Computed values

the V₃AsN(1 1 0) surface [Cmcm, no. 63] (8.8 Å thick film) was studied in r2SCAN+D3(BJ)-ATM, where its surface energy equals 2.21 J/m2.

Within r²SCAN, Cd substituting for In in InGa3N2Sb2 [C2] (1 in 4) is found to have a lattice constant a of 11.54 Å, a lattice constant b of 5.395 Å, a lattice constant c of 5.544 Å, a mean distance from the doped site to its 2 nearest neighbours of 2.273 Å and a change in volume per atom of -0.136 %.

Within MS-PBEl, TaNiPt [Pmmn] (remark: doubtful: it includes the strain energy of another functional's geometry) is found to have a formation energy of -0.55 eV/atom.

Within DD-RSH-CAM, the neutral point defect V_H in Na₂HOBr [P2₁/m, no. 11] (supercell of 30 atoms) (remark: doubtful) is found to have a theoretical widest gap near the Fermi level of 6.473 eV.

The neutral point defect V_In (site 5 of 6) in In₆NPAs₄ [Pm, no. 6] (supercell of 24 atoms) was studied in r²SCAN, where its mean outward shift of the defect site's first shell of neighbours equals -0.720 Å and its largest shift of a host atom equals 2.414 Å.

Within N12, the point defect Sc_Zr in Ba₂ZrTiO₆ [Fm-3m, no. 225] (1 in every 4 substituted) is found to have a theoretical widest gap near the Fermi level of 2.370 eV and a theoretical gap between filled and empty levels of 0.000 eV. When undoped Ba2ZrTiO6 (alloy, Pm-3m) is measured, the band gap is 3.3 eV (diffuse reflectance).

Within GGA-PBEsol, the WTiSi₂(1 0 0) surface [Pmn2₁, no. 31] (4.0 Å thick film) is found to have a density of states within about 0.2 eV of the Fermi level of 0.889 states/eV per atom.

the FeAuSb₄(0 1 0) surface [P2₁/c, no. 14] (12.8 Å thick film) was studied in HSE, where its magnetic moment equals 0.31 μB/atom.

the Ru₂RhAl₃(10-10) surface [P-3m1, no. 164] (7.3 Å thick film) was studied in HSE12s (remark: doubtful: it includes the strain energy of another functional's geometry), where its surface energy equals 2.97 J/m2.

the D019 Co₃Pt(0001) surface (4.1 Å thick film) was studied in HSEsol, where its work function equals 4.70 eV.

Within HSE, S substituting for O (site 1 of 3) in Ruddlesden–Popper Sr3Ti2O7 [I4/mmm] (1 in 28) is found to have a lattice constant a of 3.898 Å, a lattice constant c of 20.80 Å, a mean distance from the doped site to its 2 nearest neighbours of 2.329 Å and a change in volume per atom of 2.843 %.

Within DFT-LDA, Sn₅PbSe₈ [C2/m, no. 12] (remark: doubtful: it includes the strain energy of another functional's geometry) is found to have an energy of mixing from Sn3Se4 and Pb3Se4 in the R-3m structure of -2.551 meV/atom.